DFT results

Within HSE06, on the structure from r2SCAN+U, of the electrons alone, at long wavelengths, Na2CuTiO4 (C2/c) is found to have a refractive index of 1.972 and a birefringence of 0.408.

Within r2SCAN, harmonic, Mn3N (P6322) is found to have a top of the phonon spectrum by r2SCAN of 567 cm⁻¹, a lowest phonon among the waves that double the cell (negative if imaginary) by r2SCAN of 91 cm⁻¹, a ratio of the lowest phonon gap's upper edge to its lower (1 if there is no gap) by r2SCAN of 1.06 and a harmonic heat capacity per volume at 298 K by r2SCAN of 3.02 MJ/(m³·K).

Within r²SCAN, the (102) face of BeGeB₂N₄ (I4̄2m, #121) is found to have a surface energy of 1.88 J/m².

Within r2SCAN+rVV10, NaSrGe₂O₆ (Fm3̄m, #225) (remark: the magnetic order is undecided) is found to have a magnetic moment of 0.10 μB per atom.

Rb₂TeS₂ (Cmc2₁, #36) was studied in r2SCAN+rVV10, where its shear modulus equals 12 GPa and its Young's modulus equals 30 GPa.

Within r2SCAN with the gap of VASP's vdW-DF-cx, with independent particles, 3R-MoS₂ (R3m, #160) (gap: own, wavelength: 365, period: 100, width: 30, height: 150) is found to have a film's refractive index n at 365 nm of 3.10 and a film's extinction coefficient k at 365 nm of 2.06.

Zr₂TiS₃Br₃ (Pmmn, #59) (wavelength: 633, thickness: 10) was studied in r2SCAN+rVV10, where its contrast of the reflectance between polarisations at 633 nm equals 23 points.

Within HSE06, CaLaO(O₂)F (Cm, #8) is found to have a scattering efficiency of the strongest Raman line above 50 cm⁻¹ in HSE06 of 62.3 10⁻⁹ per cm and steradian, a scattering efficiency of all the Raman lines above 50 cm⁻¹, longitudinal ones aside, in HSE06 of 222.8 10⁻⁹ per cm and steradian, a share of the strongest Raman line in the spectrum's area, in HSE06 of 28 % and a highest vibration at Γ, without the longitudinal shift, in HSE06 of 952 cm⁻¹.

Ba₂SiO₃(CN₂) (P6̄2m, #189) was studied in PBE0, where its electronic permittivity equals 2.75, its lowest optical vibration at Γ equals 48 cm⁻¹ and its highest vibration at Γ, with the longitudinal shift equals 2193 cm⁻¹.

Within r²SCAN, Li₅Lu₃HfPt₁₂Be₄₉Zn₂ (Pmm2, #25) is found to have a magnetic moment of 0.00 μB per atom.

Within a learned potential, quasi-harmonic to first order, on a structure that the potential relaxed and DFT didn't, La₃Ag₃Sb₄ (I4̄3d, #220) is found to have a thermal expansion along c at 300 K by a learned potential of 12.5 10⁻⁶/K.

La₂PdO₄ (Cmce, #64) was studied in r²SCAN, where its volume equals 15.1 Å³ per atom. Measurements on La2PdO4 (I4/mmm) find a volume of 14.82 Å³/atom (diffraction).

Mg₂PdAgGeSb (P2₁/m, #11) was studied in r2SCAN+rVV10, where its volume equals 19.3 Å³ per atom.

orthorhombic perovskite BaTiO₃ was studied in r2SCANh, where its electronic permittivity equals 4.96, its lowest optical vibration at Γ equals -62 cm⁻¹ and its highest vibration at Γ, with the longitudinal shift equals 736 cm⁻¹. Experiment gives BaTiO3 (P4mm) an electronic permittivity of 5.8 (from n squared).

Within PBEsol, the (112̄0) face of Tm₅Pb₃Ge (P6₃/mcm, #193) is found to have a work function of 3.77 eV.

Within HSE06, Al₂GeTe (P4̄m2, #115) is found to have a computed band gap of 0.99 eV.

Within r2SCANh, LiGaAl₃P₃S₂ (Cmc2₁, #36) is found to have a static dielectric constant of 8.3.

Within r²SCAN, the (0001) surface of Zr4WGe3 (P-31m) is found to have a surface energy of 1.85 J/m².

Within G0W0@r2SCAN, Cs₃BaBi₄O₁₂ (Im3̄m, #229) is found to have a narrowing of the bands at the Fermi level by G0W0 from r2SCAN of -22 %, an occupied bandwidth by G0W0 from r2SCAN of 12.06 eV and a quasiparticle weight Z at the Fermi level by G0W0 from r2SCAN of 0.60.

NaLa2BiSe2 (P-3m1) was studied in rev-vdW-DF2, where its volume equals 30.8 Å³ per atom.

Within r²SCAN, the (001) face of Fe₃Cu₂Au₃ (P4/mmm, #123) is found to have a surface energy of 1.42 J/m².

Within r²SCAN, OsBeSi (Fdd2, #43) is found to have a shear modulus of 169 GPa and a Young's modulus of 416 GPa.

Within r2SCAN+U, CsCuVO₄ (Pna2₁, #33) is found to have a formation energy of -1.92 eV per atom.

Within HSE06, beta-cristobalite-like CO₂ is found to have a computed band gap of 10.06 eV.

Within r2SCAN+U, Ca₂Fe₆AlTi₆TaO₂₄ (R3̄, #148) is found to have a volume of 10.4 Å³ per atom.

MnTa₂Si₄N₉ (P3m1, #156) was studied in r²SCAN, where its density equals 6.44 g/cm³, its energy above competing phases equals 127 meV/atom, its cohesive energy equals 6.16 eV/atom and its states at Fermi level equals 0.14 per eV per atom.

The (202̄1) face of LaIr₃SiB (P6̄m2, #187) was studied in r²SCAN, where its surface energy equals 1.65 J/m².

CuAuTe (Pnma, #62) was studied in r²SCAN, where its bulk modulus equals 54 GPa.

Be₄GeTe₅ (P3m1, #156) was studied in r2SCAN+rVV10, where its formation energy equals -0.34 eV per atom.

Within PBEsol, the (101̄0) face of Ta₂OsAl₃ (P6₃/mmc, #194) is found to have a surface energy of 2.04 J/m².

zinc-blende GeSi (F4̄3m, #216) (temperature: 300) was studied in Boltzmann equation in PBEsol, where its mean lattice thermal conductivity at 300 K by the Boltzmann equation in PBEsol equals 113.89 W/(m K), its lattice thermal conductivity in its worst direction at 300 K by the Boltzmann equation in PBEsol equals 113.89 W/(m K), its ratio of the best direction's lattice thermal conductivity to the worst's at 300 K by the Boltzmann equation in PBEsol equals 1.00, its mean width of the phonons, as a share of their frequency, at 300 K by the Boltzmann equation in PBEsol equals 0.18 % and its share of the lattice thermal conductivity that is tunnelling between modes at 300 K by the Boltzmann equation in PBEsol equals 0.24 %.

Be₂GeSiN₄ (Pmc2₁, #26) was studied in Boltzmann equation in r2SCAN, where its share of the lattice thermal conductivity that is tunnelling between modes at 300 K by the Boltzmann equation in r2SCAN equals 0.00 %, its ratio of the best direction's lattice thermal conductivity to the worst's at 300 K by the Boltzmann equation in r2SCAN equals 3.46, its lattice thermal conductivity in its worst direction at 300 K by the Boltzmann equation in r2SCAN equals 43.29 W/(m K), its mean width of the phonons, as a share of their frequency, at 300 K by the Boltzmann equation in r2SCAN equals 0.20 % and its mean lattice thermal conductivity in r2SCAN at 300 K equals 91.5 W/(m K).